Computed values

LiAgC2 [P-6m2, hexagonal] was studied in GGA-PBEsol, where its volume equals 16 Å³/atom.

Pb3AsO4F3 [P1, triclinic] was studied in SevenNet-0 (machine-learned potential), where its shear modulus (Hill average) equals 8.79 GPa, its Young's modulus (Hill average) equals 21.30 GPa, its Poisson's ratio (Hill average) equals 0.212, its longitudinal speed of sound in a polycrystal equals 1.995 km/s, its transverse speed of sound in a polycrystal equals 1.206 km/s and its elastic Debye temperature equals 145.2 K.

In experiments on PbHfO3 (Pbam), the volume is 14.10 Å³/atom (100 K, diffraction). PbHfO3 [Ima2, orthorhombic] was studied in GGA-PBEsol, where its volume equals 15 Å³/atom.

NaTaF6 [R-3m, rhombohedral] was studied in GGA-PBEsol, where its theoretical smallest direct gap equals 6.233 eV.

LuPdAl [Pnma, orthorhombic] (+3% strain along [001], no Poisson relaxation) was studied in r2SCAN+SOC, where its theoretical band gap equals 0.0 eV.

Experimentally, SiC (P63mc) has a volume of 10.36 Å³/atom (6-layer polytype, diffraction). 6H-SiC [P63mc] (started as P63mc) was studied in LDA, where its volume equals 10 Å³/atom.

Within MACE-MPA-0 (machine-learned potential), PbLaAgS2Se [Cmcm, orthorhombic] is found to have a volume of 27 Å³/atom.

Within HSE, Sr2Pd4ZnGe3 [P-4m2] (on the lattice of Sr2Pd4ZnSi3) is found to have a theoretical band gap of 0.0 eV.

Zn2GaMg [Pmma, orthorhombic] was studied in MACE-MPA-0 (machine-learned potential), where its volume equals 17 Å³/atom.

Within r²SCAN, Ti3MoC3N [R3m] (-2.25% biaxial strain in the (10-10) plane) is found to have a lattice constant a of 3.057 Å, a lattice constant c of 29.24 Å, a density of 6.211 g/cm³, a mean distance to the nearest neighbour of 2.111 Å, a shortest distance from C to its first shell of neighbours of 2.092 Å and a longest distance from C to its first shell of neighbours of 2.168 Å.

C4H4As8 [P21/c] was studied in r2SCAN+D3(BJ), where its hole mass (harmonic mean over directions) equals 0.892 m_e.

Within PBEsol+DMFT, Sr2HfNiO6 [P4/mmm, tetragonal] is found to have a largest lasting moment of a d shell in the paramagnet of 0.190 μB, a largest instantaneous moment of a d shell of 1.231 μB and a mass enhancement of the quasiparticles of 1.170.

AgNCO [P2_1/m, monoclinic] was studied in GLLB-SC, where its mean electron mass equals 1.52 m_e.

When Ga0.5In0.5As (alloy, F-43m) is measured, the band gap is 0.75 eV. ordered Ga0.5In0.5As [Pmc2_1, orthorhombic] was studied in evGW0@r2SCAN, where its theoretical band gap equals 0.8 eV.

Within r2SCAN+D3(BJ), Zr6P3Se4S2 [C2/m] is found to have a mean distance from the Zr site to its 6 nearest neighbours of 2.641 Å.

Within GGA-PBEsol, Mg4SeSTe2 [P1] is found to have an energy of formation of -1.0 eV/atom.